## WRuIr2O8 (Pmmm)
TPSS results
remark: doubtful: it includes the strain energy of another functional's geometry
formation energy: -1.10 eV/atom

## MgMn6Ga3As3 (P-6m2)
PET-OMat-S (machine-learned potential) results
shear modulus (Hill average): 72.66 GPa
Young's modulus (Hill average): 181.4 GPa
elastic constant C11: 245.6 GPa
elastic constant C12: 82.13 GPa
elastic constant C13: 49.74 GPa
elastic constant C33: 231.5 GPa

## Ag3CdNiSe4 (P-43m), spins alternating (111) planes
RPBE results
remark: doubtful
energy relative to the ferromagnetic start: -5.06 meV per Ni atom

## K2BrI (P4/mmm)
PET-MAD-S 1.6+D3(BJ) (machine-learned potential) results
shear modulus (Hill average): 7.71 GPa
Young's modulus (Hill average): 19.78 GPa
elastic constant C11: 41.32 GPa
elastic constant C12: 2.20 GPa
elastic constant C13: 2.45 GPa
elastic constant C33: 39.28 GPa

## PtSnS (P2_13), +2.25% shear deformation between [110] and [001]
CHGNet 0.3.0 (machine-learned potential) results
energy relative to the unstrained cell: -0.668 meV/atom
shear stress: -0.074 GPa

## SrBiS2F (P4/nmm)
PBE0@PBE results
remark: doubtful: the k-points may have missed a band edge, or a crossing of bands
calculated band gap: 1.85 eV
experiment: optical gap 1.07 eV (at an unstated temperature, by optical absorption, on a powder)

## KCrSe2 (R-3m), ε_biax = +1.5% in the (0001) plane
PBEsol results
magnetic moment: 0.75 μB/atom
experiment: unstrained KCrSe2 (R-3m): saturation moment per atom 0.6825 μB (in a saturating field, 2 K, vibrating-sample magnetometry)

## Co8GeN (P-42m)
PBEsol results
density: 8.030 g/cm³
mean distance to the nearest neighbour: 2.041 Å
lattice constant a: 3.410 Å
lattice constant c: 9.923 Å
mean distance from the Ge site to its 4 nearest neighbours: 2.338 Å

## GaAl2PAs2 (I-4m2), ε_biax = +2% in the (001) plane
GW (G₀W₀@PBE) results
calculated band gap: 1.79 eV

## 2H-tungsten diselenide, ε_biax = +1.5% in the (0001) plane
GFN1-xTB (tight binding) results
hole mass (harmonic mean over directions): 0.686 m_e
energy relative to the unstrained cell: 5.234 meV/atom
mean in-plane stress, positive in tension: 2.894 GPa
experiment: WSe2 (monolayer, P63/mmc): hole mass 0.45 m_e (monolayer, temperature dependence of Shubnikov-de Haas oscillation amplitude)

## Y4N3F3 (C2)
PBEsol results
mean distance from the Y site to its first shell of neighbours: 2.304 Å

## MgCd2ZnTe4 (Pm)
PBEsol results
bulk modulus: 42 GPa

## SnSi2 (P3m1)
GFN1-xTB (tight binding) results
volume: 25.1 Å³/atom

## Cu2SSe (P3m1), ε_biax = +1.5% in the (0001) plane
PET-OMat-S (machine-learned potential) results
energy relative to the unstrained cell: 4.593 meV/atom
mean in-plane stress, positive in tension: 2.579 GPa

## Ge11C (Cm)
PBEsol results
volume: 20.9 Å³/atom

## CuSnO2 (P4mm)
LDA results
mean Fermi velocity: 3.666 10⁵ m/s

## CoPdNi2Ge4 (Pm)
MACE-MPA-0 (machine-learned potential) results
lowest optical phonon at the zone centre (negative if imaginary): 90.40 cm⁻¹

## PbTiO4 (Cmmm), ε_biax = +2.4% in the (001) plane
HSE06 results
calculated smallest direct gap: 2.229 eV

## PbGeO2, two-dimensional structure
WC results
hole mass (harmonic mean over directions): 1.778 m_e

## AlCu (P-6m2), at the lattice parameters of TiCu
LDA results
mean distance to the nearest neighbour: 2.606 Å
mean distance from the Al site to its 12 nearest neighbours: 2.653 Å

## SnGeO4 (Pmn2_1), ε_biax = -2.4% in the (001) plane
rigid-ion Morse (force field) results
volume: 10.4 Å³/atom

## hcp iron
AM05 results
remark: doubtful
density of states within about 0.2 eV of the Fermi level: 1.247 states/eV per atom
mean Fermi velocity: 3.630 10⁵ m/s

## PdNi3 (Cmmm)
LDA results
magnetic moment: 0.57 μB/atom
experiment: Ni0.75Pd0.25 (alloy, Fm-3m): saturation moment per atom 0.59 μB

## TiTa (Cmmm), -2.4% axial strain along [100] at fixed cross-section
PBEsol results
density of states at the Fermi level: 1.635 states/eV per atom
mean Fermi velocity: 3.862 10⁵ m/s
energy relative to the unstrained cell: 6.195 meV/atom
uniaxial stress, positive in tension: -5.226 GPa

## MnCuTe2 (P4/mmm)
PBEsol results
magnetic moment: 1.02 μB/atom

## 14H-silicon carbide (P3m1), ε_biax = -3% in the (10-10) plane
GFN1-xTB (tight binding) results
electron effective mass: 0.63 m_e
experiment: unstrained SiC (phase not stated): electron mass 0.6 m_e

## MgZn5O6 (P31m)
LDA results
hole mass (harmonic mean over directions): 0.564 m_e

## ZnGeN2 (R3m)
PBE results
elastic constant C44: 68.26 GPa

## half-Heusler ScNiSb
PET-OMat-S (machine-learned potential) results
volume: 18.9 Å³/atom

## Ir3Ge7 (Im-3m)
LAK results
density of states within about 0.4 eV of the Fermi level: 0.127 states/eV per atom

## InAlPSb (Pmm2), +2.4% axial strain along [001] at fixed cross-section
HSE06@PBE results
calculated smallest direct gap: 0.729 eV

## TiCo6Ge4Si2 (P-6m2)
LDA (VWN) results
density of states within about 0.4 eV of the Fermi level: 0.751 states/eV per atom